DFT results

Al3GaInN5 (R3m, rhombohedral), biaxially strained by +2% in the (0001) plane by MACE-MPA-0 (machine-learned potential) -> volume 12.2 Å³ per atom
NbTaLi2O6 (R-3, rhombohedral), ε_[0001] = +1.5%, uniaxial by SevenNet-l3i5 (machine-learned potential) -> volume 11.1 Å³ per atom
W3NbSi8 (Immm, orthorhombic) by PET-OMat-S (machine-learned potential) -> volume 14.0 Å³ per atom
MgI2 (magnesium iodide) (R-3m, rhombohedral), (0001) in-plane biaxial strain of -2.4%, no out-of-plane cell relaxation by LDA -> calculated band gap 2.94 eV
MgZnPI (P3m1), -0.8% biaxial strain in the (0001) plane by PBEsol -> lattice constant a 4.241 Å, lattice constant c 7.058 Å, density 3.740 g/cm³, mean distance to the nearest neighbour 2.434 Å, shortest distance from Zn to its first shell of neighbours 2.222 Å, longest distance from Zn to its first shell of neighbours 2.222 Å
ZnCd2Pt (P4/mmm, tetragonal), ε_[001] = -1%, uniaxial by PBEsol (remark: doubtful) -> mean transverse strain 0.607 %
TaVN2 (P-6), -0.75% uniaxial strain along [1-100] by r2SCAN -> energy relative to the unstrained cell 0.827 meV/atom, uniaxial stress, positive in tension -3.178 GPa
ZnMgAsI (P3m1, trigonal) by revPBE+D3(BJ) (remark: doubtful: it includes the strain energy of another functional's geometry) -> formation energy -0.50 eV per atom
2H-VSe2 (P63/mmc) by LDA -> density of states within about 0.2 eV of the Fermi level 0.732 states/eV per atom, spin polarisation near the Fermi level -19.10 %, largest spin moment on one atom 0.556 μB
Pb2Si6C7Ge (P3m1, trigonal), biaxially strained by -3.6% in the (0001) plane by rev-vdW-DF2 -> lattice constant a 3.103 Å, density 5.946 g/cm³, mean distance to the nearest neighbour 1.988 Å, shortest distance from C to its first shell of neighbours 1.840 Å, longest distance from C to its first shell of neighbours 2.314 Å
Al2GaP3 (I-4m2, tetragonal), biaxially strained by -2% in the (100) plane by PBEsol -> hole mass (harmonic mean over directions) 0.315 m_e, energy relative to the unstrained cell 9.325 meV/atom, mean in-plane stress, positive in tension -3.646 GPa
Al8CuAg3 (C222, orthorhombic) by PBE -> volume 17.2 Å³ per atom
HgFe6Si4 (R-3m, rhombohedral) by PBE -> largest spin moment on one atom 1.790 μB
CrSe (chromium(II) selenide) (F-43m, cubic) by r2SCAN (remark: doubtful: it includes the strain energy of another functional's geometry) -> energy relative to the NiAs type structure 154.7 meV/atom
SnTiHf2S8, free-standing 2D crystal, biaxial strain ε∥ = +3.2% by WC -> energy relative to the unstrained cell 19.34 meV/atom, mean in-plane stress, positive in tension 2.599 N/m
Ga2B4N3P3 (Amm2) by PET-OMAD-S+D3(BJ) (machine-learned potential) -> volume 13.2 Å³ per atom
baddeleyite-type titania by PBE -> volume 10.0 Å³ per atom [experimental value: volume 8.68 Å³/atom (diffraction)]
TiS2 (titanium(IV) sulfide) (P-3m1, trigonal), biaxially strained by -3% in the (0001) plane by r²SCAN+rVV10 -> volume 18.4 Å³ per atom [experimental value: unstrained TiS2 (P-3m1): volume 19.14 Å³/atom (diffraction)]
MnCoPd2 (Pmmm) by WC -> density of states within about 0.2 eV of the Fermi level 0.842 states/eV per atom, mean Fermi velocity 3.051 10⁵ m/s, spin polarisation near the Fermi level -61.86 %, largest spin moment on one atom 3.744 μB
ZnIn2Se4 (I-4), +1.5% biaxial strain in the (001) plane by PBEsol -> volume 26.8 Å³ per atom [experimental value: unstrained ZnIn2Se4 (I-4): volume 26.60 Å³/atom (diffraction)]
Co6MoTi (P-6m2, hexagonal), biaxially strained by +1.2% in the (0001) plane by r2SCAN -> strain normal to the (0001) plane -0.690 %
MgO (Pm-3n) by PBE+D3(BJ) -> formation energy -2.47 eV per atom [experimental value: MgO (Fm-3m): formation enthalpy -603 kJ/mol, or -3.12 eV/atom (from combustion enthalpy of the element)]
YB3O6 (yttrium metaborate) (Ibam, orthorhombic), biaxially strained by -2.4% in the (100) plane by r2SCAN -> volume 9.5 Å³ per atom
Sn3SSe5 (P3m1, trigonal) by PET-OMat-S+D3(BJ) (machine-learned potential) (remark: without LO-TO splitting) -> highest zone-center phonon frequency 300 cm⁻¹